DFT results

formula & space group & case & lab value & method & remark & result \\
\hline
Ba$_2$PbGeO$_6$ & P2$_1$ & - & - & vdW-DF2 & - & volume 20 A^3/atom \\
FeCu2Pt & P4/mmm & - & - & rev-vdW-DF2 & - & net magnetization 0.9 μ_B/atom \\
Sr$_2$ZnO$_2$Br$_2$ & C2/m & (100)-plane biaxial strain: -0.5% & - & LDA & - & energy difference ΔE with respect to the unstrained lattice 0.260 meV/atom; mean in-plane stress (negative in compression) -0.419 GPa \\
Ga$_2$Se$_2$Te & I4$_1$md & - & - & TPSS & - & calculated E$_g$ 1.8 eV \\
Zr$_2$Mo$_2$CN$_3$ & Cmmm & - & - & HSE06 & - & D(E) averaged from about 0.2 eV below to about 0.2 eV above E$_F$ 0.418 states/eV per atom \\
Ruddlesden-Popper dibarium stannate & I4/mmm & - & - & HSE06 & without LO-TO splitting & top zone-centre optical mode 607 cm-1 \\
ZrPtZnIn & F-43m & - & - & WC & - & D(E) averaged from about 0.2 eV below to about 0.2 eV above E$_F$ 0.421 states/eV per atom; average electron speed at the Fermi level 5.554 10⁵ m/s \\
CsCl$_2$ & I4/mmm & uniaxially strained by -0.5% along [100] & - & PBEsol & - & volume 38 A^3/atom \\
ordered Mg$_{0.25}$Cd$_{0.5}$Hg$_{0.25}$Te & Pm & under 4 GPa pressure & - & PBEsol & without LO-TO splitting & top zone-centre optical mode 282 cm-1 \\
L12 Pt3In & Pm-3m & +2.4% uniaxial strain along [001] & - & PET-OMat-S (machine-learned potential) & - & energy difference ΔE with respect to the unstrained lattice 3.050 meV/atom; tension-positive uniaxial stress 2.607 GPa \\
ScZrCuZn & P4mm & on the lattice of ScZrAuZn & - & r2SCAN & - & D(E) averaged from about 0.2 eV below to about 0.2 eV above E$_F$ 1.148 states/eV per atom; average electron speed at the Fermi level 2.033 10⁵ m/s; orientationally averaged unscreened plasma frequency 3.149 eV; Drude plasma frequency for light polarized in the basal plane 2.986 eV; c-axis Drude plasma frequency 3.452 eV; product of resistivity and electron mean free path, averaged over directions 13.25 10⁻¹⁶ Ω m² \\
Cs2NiF5 & P4/mmm & -2.4% uniaxial strain along [001] & - & r2SCAN & - & net magnetization 0.0 μ_B/atom \\
RbKCaSnO4 & P2/m & -3% biaxial strain in the (001) plane & - & HSE06 & - & calculated direct band gap 4.033 eV \\
Sr$_2$SCl$_2$ & P-3m1 & - & - & rev-vdW-DF2 & - & incompressibility 26 GPa \\
beryllium selenide (BeSe) & P4$_2$/mnm & uniaxially strained by +1% along [001] & unstrained BeSe (F-43m): band gap 4.0 eV & r2SCAN & - & calculated E$_g$ 3.3 eV \\
MoRuNi2 & I-4m2 & - & - & MACE-MPA-0 (machine-learned potential) & - & incompressibility 242 GPa \\
Zr$_2$PdSi$_2$ & Immm & - & - & PBEsol & - & D(E) averaged from about 0.2 eV below to about 0.2 eV above E$_F$ 0.626 states/eV per atom; shear modulus (VRH average) 98.75 GPa; modulus of elasticity (Hill average) 246.9 GPa; ν (Hill average) 0.250; v$_L$ (polycrystal) 6.563 km s⁻¹; transverse sound velocity v$_t$ of the polycrystalline aggregate 3.787 km s⁻¹ \\
Li2LaAlO4 & I-42m & +1.6% biaxial strain in the (110) plane & - & optB88-vdW & - & energy difference ΔE with respect to the unstrained lattice 2.989 meV/atom; mean in-plane stress (negative in compression) 2.488 GPa \\
MnRh$_2$Ga & Fm-3m & uniaxially strained by +0.75% along [001] & - & PBEsol & without LO-TO splitting & top zone-centre optical mode 241 cm-1 \\
CuAt & F-43m & - & - & PET-MAD-S 1.6 (machine-learned potential) & - & volume 30 A^3/atom \\
TaAu$_2$Cu & P4/mmm & - & - & PBEsol & - & elastic stiffness coefficient c$_{13}$ 179.7 GPa; elastic stiffness coefficient c$_{33}$ 209.0 GPa; elastic stiffness coefficient c$_{44}$ 111.2 GPa; ν (Hill average) 0.368; v$_L$ (polycrystal) 3.946 km s⁻¹; transverse sound velocity v$_t$ of the polycrystalline aggregate 1.804 km s⁻¹ \\
WMo$_2$Ni & I4/mmm & - & - & AM05 & - & D(E) averaged from about 0.2 eV below to about 0.2 eV above E$_F$ 0.872 states/eV per atom; average electron speed at the Fermi level 4.041 10⁵ m/s \\
manganese diboride (MnB$_2$) & Cmmm & - & MnB2 (P6/mmm): volume 7.92 Å³/atom (diffraction) & MACE-MPA-0 (machine-learned potential) & not the ground state; doubtful: it relaxed to a cell whose proportions differ from the given one's by over 8% & volume 7 A^3/atom \\
Nb$_5$In & P-62m & - & - & PBEsol & without LO-TO splitting & top zone-centre optical mode 227 cm-1 \\